Calculated properties

- intermetallic Pd3Cu3Sn2 (space group R-3m): r2SCAN volume 15.1 Å³/atom
- Hg2ZnSeTe2 (space group I-4m2): SevenNet-l3i5 (machine-learned potential) volume 32.3 Å³/atom
- SnO2 (space group P3221): MACE-MPA-0 (machine-learned potential) volume 19.4 Å³/atom; vs observed: SnO2 (P42/mnm): volume = 11.92 Å³/atom (diffraction)
- double perovskite Bi2CrFeO6: MACE-MPA-0 (machine-learned potential) (remark: not the ground state) volume 12.8 Å³/atom
- titanium orthosilicate (space group F-43m), at 3 GPa: PBEsol volume 20.1 Å³/atom
- ordered InTe0.5Se0.375S0.125 (space group P3m1): PBE+D3(BJ) volume 31.8 Å³/atom
- ordered In0.5Ga0.25Al0.25Sb0.25As0.75 (space group Pmm2), +2% uniaxial strain along [010]: PBEsol volume 27.0 Å³/atom
- intermetallic Au3Cu3Sn2 (space group Amm2), +4.5% uniaxial strain along [100]: PBEsol volume 16.5 Å³/atom
- Ti2Mo3Ni (space group P3m1), at 2.5 GPa: EAM (force field) volume 16.1 Å³/atom
- cesium silver bismuth bromide double perovskite, -0.8% biaxial strain in the (001) plane: PBEsol volume 34.7 Å³/atom
- intermetallic Al2Cu (space group I4/mmm), +2% uniaxial strain along [100]: PBEsol volume 14.4 Å³/atom; vs observed: unstrained Al2Cu (I4/mcm): volume = 14.96 Å³/atom (diffraction)
- MgSn3Cd2O6 (space group P4mm), at 1.5 GPa: PBE+D3(BJ) volume 15.6 Å³/atom
- strontium zirconate (space group P4mm): MACE-MPA-0 (machine-learned potential) volume 14.9 Å³/atom; vs observed: SrZrO3 (Pnma): volume = 13.79 Å³/atom (diffraction)
- ordered Rb0.5Li0.5TaO3 (space group Pmm2), +1% uniaxial strain along [100]: optB88-vdW volume 12.9 Å³/atom
- Ta4GeC3 (space group P-43m): PBE volume 16.4 Å³/atom
- Li2Mg2CO (space group R3m): MACE-MPA-0+D3(BJ) (machine-learned potential) volume 10.9 Å³/atom